First-principles data

formula; space group; case; theory; remark; result; experiment
γ-triphosphorus pentanitride; -; (001)-plane biaxial strain: -1.2%; revTPSS; -; computed smallest direct gap 3.373 eV; -
LuIn3 intermetallic; Pm-3m, cubic; -; PBE; -; B0 56 GPa; -
ordered Ge0.5Si0.5O2; C2, monoclinic; (001)-plane biaxial strain: +1.5%; PBE; doubtful; hole effective mass (harmonic mean over directions) 3.572 m₀; -
chalcopyrite CdSnAs2; I-42d; -; LDA; doubtful; "Hill shear modulus 26.54 GPa; Hill Young's modulus EH 69.21 GPa; second-order elastic constant C11 83.02 GPa; second-order elastic constant C12 47.47 GPa; second-order elastic constant C13 47.00 GPa; second-order elastic constant C33 80.57 GPa"; Young's modulus 75.3 GPa
barium nickel gallium silicide (BaNi2GaSi); I4mm, tetragonal; -; LDA; -; E_f -0.46 eV per atom; -
Hf3S5Se; P3m1; -; PBE+D3(BJ); -; electron effective mass 0.55 m₀; -
Mg2PI; P3m1, trigonal; -; PBEsol; doubtful; hole effective mass (harmonic mean over directions) 0.443 m₀; -
lithium zinc tin sulfide (Li2ZnSnS4); I-42m, tetragonal; -; SCAN; doubtful: it includes the strain energy of another functional's geometry; E_f -1.03 eV per atom; -
NaAlTe2; I4/mcm; -0.5% biaxial strain in the (001) plane; PBEsol; -; "lattice constant a 8.079 angstrom; c 6.788 angstrom; density 4.574 g/cm3; average nearest-neighbour interatomic distance 2.834 angstrom; minimum distance from Te to its nearest neighbors 2.647 angstrom; first-shell Te bond distance (max.) 2.647 angstrom"; unstrained NaAlTe2 (I4/mcm): a = 8.31 Å
HfZrS2Se2; Cm; -; PBE+D3(BJ); -; mean atomic volume 23.0 Å³/atom; -
zirconium vanadium carbide (ZrVC2); C2/m, monoclinic; -; PET-OMat-S (machine-learned potential); -; B0 235 GPa; -
lead tetrafluoride (PbF4); I4/mmm, tetragonal; external pressure of 2 GPa; HSEsol; -; computed smallest direct gap 3.923 eV; -
RuCu2; I4/mmm; -; PBE; -; "density of states within about 0.2 eV of the Fermi energy 0.827 states/eV per atom; mean magnitude of the group velocity on the Fermi surface 4.241 10⁵ m/s"; -
Hf3NbSi8; C222; -; r2SCAN; -; density of states within about 0.4 eV of the Fermi energy 0.228 states/eV per atom; -
calcite-type manganese carbonate; -; (10-10) in-plane biaxial strain of -1.5%, no out-of-plane cell relaxation; r2SCAN; -; "maximum local spin moment 4.546 μB; strain energy 3.971 meV atom⁻¹; average in-plane stress (tensile positive) -4.096 GPa"; unstrained MnCO3 (calcite, R-3c): ordered moment 5 μB (for Mn)
Fe2Pt2Co3 intermetallic; I4/mmm, tetragonal; -; PBEsol; -; net magnetic moment μ 1.63 μB/atom; -
GaSbSe2Te; R3m; on the lattice of InSbSe2Te; PBE+D3(BJ); -; "average nearest-neighbour interatomic distance 2.784 angstrom; average nearest-neighbor distance at the 3-coordinate Ga site 2.640 angstrom"; -
titanium ruthenium oxide (TiRuO4); Cmmm, orthorhombic; applied [001]–[010] shear of +3.6%; PBEsol; -; "density of states within about 0.2 eV of the Fermi energy 0.686 states/eV per atom; strain energy 4.344 meV atom⁻¹; shearing stress (τ) 3.696 GPa"; -
TaNbI8; P422; -; PET-OMat-S (machine-learned potential); doubtful: it relaxed to a cell whose proportions differ from the given one's by over 8%; lowest zone-centre optic mode frequency (negative when imaginary) -88.33 cm^-1; -
indium aluminum antimonide (In2Al5Sb7); I-4m2, tetragonal; -; SevenNet-l3i5 (machine-learned potential); -; E_f -0.15 eV per atom; -
PdNi intermetallic; P-6m2, hexagonal; (10-10) in-plane biaxial strain of +1.5%, no out-of-plane cell relaxation; LDA; -; net magnetic moment μ 0.53 μB/atom; -
cobalt zinc oxide (CoZnO2); R-3m, rhombohedral; R-3m starting geometry; PBE; not the ground state; net magnetic moment μ 0.75 μB/atom; -
cadmium mercury zinc telluride (CdHgZnTe3); Imm2, orthorhombic; (001)-plane biaxial strain: +3%; r2SCAN; -; mean atomic volume 33.6 Å³/atom; -
yttrium tantalate (YTaO4); P-4m2, tetragonal; external pressure of 4 GPa; PBEsol; -; mean atomic volume 11.0 Å³/atom; YTaO4 (P2/c) at ambient pressure: volume 12.25 Å³/atom (diffraction)